## WP2 (tungsten diphosphide) (Cmc21, no. 36)
HSEsol+SOC results
volume: 14.3 Å³/atom
experiment: volume = 14.64 Å³/atom (diffraction)